First-principles data

[r2SCAN+rVV10] cubic RbTl2BiSe3 in P213: calculated least direct gap = 1.47 eV
[r2SCAN+rVV10] triclinic Hg3ZnBeSe5 in P1: binding energy of a hydrogen-like donor = 3.1 meV, orbital radius of a hydrogen-like donor = 134.0 Å, static permittivity that screens a point charge = 17.1
[hybrid DFT (HSE06)] triclinic Sn(IO3)4 (tin(IV) iodate) in P-1: calculated band gap = 4.2 eV; vs experiment: band gap = 3.96 eV
[r2SCAN+rVV10] tetragonal NaLaSe2 in I41/amd: formation energy = -2.0 eV/atom
[vdW-DF-cx] 2H-molybdenum ditelluride in P63/mmc: formation energy = -0.3 eV/atom; vs experiment: MoTe2 (P21/m): formation enthalpy = -84 kJ/mol, or -0.2902 eV/atom (powder, 298.15 K, quoted from O'Hare and Hope)
[r2SCAN+rVV10] orthorhombic KPtGaSe4 in Pnma: net magnetic moment = 0.0 μB/atom
[r2SCAN+rVV10] MnIn4ON4 in Cmc21: net magnetic moment = 0.0 μB/atom
[r2SCAN+rVV10] monoclinic Bi2Cr5O18 in C2: exfoliation energy = 17.4 meV/Å²
[r2SCAN+rVV10] tetragonal RbBa2BiO in P4/mmm: net magnetic moment = 0.0 μB/atom
[DFT (r2SCAN)] CaPtSn2 in Immm: shear modulus = 21 GPa, Young's modulus = 57 GPa
[DFT (r2SCAN)] orthorhombic GeO2 (germania) in Pbcn: volume = 9 Å³/atom; vs experiment: GeO2 (P42/mnm): volume = 9.26 Å³/atom (diffraction)
[DFT (r2SCAN)] TiB2 in P-3m1, (0001) surface: surface energy = 1.2 J/m2
[DFT (r2SCAN)] hexagonal Hf11Sn2N10 in P-6m2: shear modulus = 137 GPa, Young's modulus = 338 GPa
[DFT (r2SCAN)] hexagonal YAuO2 in P63/mmc: formation energy = -2.4 eV/atom
[DFT (r2SCAN)] tetragonal RbScO2 in I-42d, (110) slab: surface energy = 1.1 J/m2
[TDDFT on the F centre (PBE0, in an embedded cluster)] tetragonal NaLiS in P4/nmm: mean energy of the F centre's absorption band by TDDFT = 2.92 eV, photon energy of the lowest part of the F centre's band by TDDFT = 2.69 eV, splitting of the F centre's band by TDDFT = 0.36 eV